Calculations on Fe3Mn [P4/mmm] with DFT-PBEsol yield a cell parameter a of 2.766 Å and a c-axis length of 5.622 Å. Calculations on strontium at the lanthanum position (next to 2 As, 1 P and 3 Se) in La8As3PSe4 [R-3m] (1/16 substitution) with DFT-r2SCAN yield a cell parameter a of 8.680 Å, a c-axis length of 21.38 Å, a mean distance between the dopant and its 6 nearest neighbours of 3.112 Å and a relative variation of the volume per atom of 0.441 %. Calculations on chlorine at the tellurium position in CoTeBr [Cm] (1/12 substitution) with r2SCAN+rVV10 yield a cell parameter a of 6.262 Å, a cell length b of 3.605 Å, a c-axis length of 6.606 Å, a mean distance between the dopant and its 3 nearest neighbours of 2.433 Å and a relative variation of the volume per atom of 1.031 %. Calculations on K2CuNbS4 [Fddd] with DFT-r2SCAN yield a cell parameter a of 5.544 Å, a cell length b of 13.19 Å, a c-axis length of 23.22 Å, a density of 2.838 g/cc, an average nearest-neighbor distance of 2.570 Å and a shortest interatomic distance of 2.288 Å. In experiments on it, a = 5.585, b = 13.132, c = 23.126 Å (diffraction, on the paper's own axes). Calculations on Ti4Mg2CN [P-3m1] with DFT-r2SCAN yield a cell parameter a of 3.074 Å, a c-axis length of 14.70 Å, a density of 3.674 g/cc, an average nearest-neighbor distance of 2.337 Å and a shortest interatomic distance of 2.081 Å. Calculations on bismuth at the vanadium position in VLuO4 [C2/c] (1/4 substitution) with DFT-r2SCAN yield a cell parameter a of 7.190 Å, a cell length b of 11.00 Å, a c-axis length of 5.071 Å, a mean distance between the dopant and its 4 nearest neighbours of 1.994 Å and a relative variation of the volume per atom of 3.755 %. With DFT-r2SCAN, we obtain for VAg3Te4 [P-43m] a cell parameter a of 6.408 Å. Calculations on Ge7SSe3Te3 [Cm] with DFT-r2SCAN yield a cell parameter a of 7.689 Å, a cell length b of 4.028 Å and a c-axis length of 23.20 Å. Calculations on SnCuBa [C2/m] with DFT-r2SCAN yield a cell parameter a of 13.39 Å, a cell length b of 4.413 Å, a c-axis length of 6.220 Å, a density of 5.917 g/cc, an average nearest-neighbor distance of 2.780 Å and a conventional unit cell angle β of 102.5 deg. With DFT-r2SCAN, we obtain for lead at the silicon position in Mn4V3Si [R-3m] (1/4 substitution) (remark: doubtful) a cell parameter a of 4.069 Å, a c-axis length of 20.09 Å, a mean distance between the dopant and its 14 nearest neighbours of 2.730 Å and a relative variation of the volume per atom of 3.740 %. With DFT-r2SCAN, we obtain for In6P5As [Pmm2] a cell parameter a of 4.201 Å, a cell length b of 12.61 Å and a c-axis length of 5.934 Å. Calculations on phosphorus at the oxygen position (site 4 of 4) in BaH2O7Cl2 [C2/c] (1/14 substitution) with DFT-HSE06 yield a cell parameter a of 13.71 Å, a cell length b of 8.697 Å, a c-axis length of 9.440 Å, an average nearest-neighbor distance at the doped site of 2.134 Å and a relative variation of the volume per atom of 15.45 %. With r2SCAN+rVV10, we obtain for montroydite (HgO) [Pnma] a cell parameter a of 6.641 Å, a cell length b of 5.485 Å and a c-axis length of 3.517 Å. Experiment gives HgO (Pnma) a = 6.613, b = 5.521, c = 3.522 Å (diffraction, on the paper's own axes). Calculations on L12 ZrPt3 [Pm-3m] with DFT-r2SCAN yield a cell parameter a of 4.022 Å, a density of 17.26 g/cc, an average nearest-neighbor distance of 2.844 Å and a shortest interatomic distance of 2.844 Å. When it is measured, a = 3.99 Å (diffraction). Calculations on palladium at the platinum position in Al3NiPt2 [P-4m2] (1/8 substitution) with DFT-r2SCAN yield a cell parameter a of 4.067 Å, a c-axis length of 5.967 Å, a mean distance between the dopant and its 8 nearest neighbours of 2.526 Å and a relative variation of the volume per atom of -0.066 %. Calculations on TiAu2Al [Fm-3m] with DFT-r2SCAN yield a cell parameter a of 6.412 Å. Calculations on Al3Ti2Hf2 [Cmmm] with DFT-r2SCAN yield a cell parameter a of 5.240 Å, a cell length b of 9.078 Å, a c-axis length of 5.161 Å, a density of 7.219 g/cc, an average nearest-neighbor distance of 2.667 Å and an average distance d_avg from Hf to the 15 nearest atoms of 3.104 Å. With r2SCAN+D3(BJ), we obtain for phosphorus at the sulfur position (next to 2 Ta and 1 Zr) in ZrTaS4 [P2/m] (1/16 substitution) a cell parameter a of 5.840 Å, a cell length b of 3.506 Å, a c-axis length of 6.111 Å, a mean distance between the dopant and its 3 nearest neighbours of 2.482 Å and a relative variation of the volume per atom of 0.121 %. With DFT-r2SCAN, we obtain for Mg4In3Ga2 [C2/m] a cell parameter a of 9.637 Å, a cell length b of 4.467 Å, a c-axis length of 9.453 Å, a density of 5.005 g/cc, an average nearest-neighbor distance of 2.974 Å and a conventional unit cell angle β of 108.6 deg. Calculations on AuTi [P4/mmm] with DFT-r2SCAN yield a cell parameter a of 2.898 Å and a c-axis length of 3.980 Å. Calculations on fluorine at the oxygen position (site 3 of 4) in Zn4Mg3O7 [C2] (1/14 substitution) with DFT-r2SCAN yield a cell parameter a of 10.22 Å, a cell length b of 4.597 Å, a c-axis length of 7.281 Å, a mean distance between the dopant and its 4 nearest neighbours of 2.164 Å and a relative variation of the volume per atom of 2.373 %. Calculations on Al substituting for Ge (site 8 of 9) in Ge9C [R3m] (1 in 36) with DFT-r2SCAN yield a cell parameter a of 3.876 Å, a c-axis length of 47.73 Å, an average nearest-neighbor distance at the doped site of 1.965 Å and a relative variation of the volume per atom of -0.025 %. With DFT-r2SCAN, we obtain for In3Ga3PSb5 [Cm] a cell parameter a of 14.58 Å, a cell length b of 4.408 Å and a c-axis length of 12.48 Å. With DFT-r2SCAN, we obtain for silicon at the arsenic position in SrLi4As2 [R-3m] (1/14 substitution) a cell parameter a of 4.402 Å, a c-axis length of 24.13 Å, a mean distance between the dopant and its 7 nearest neighbours of 2.682 Å and a relative variation of the volume per atom of 0.385 %.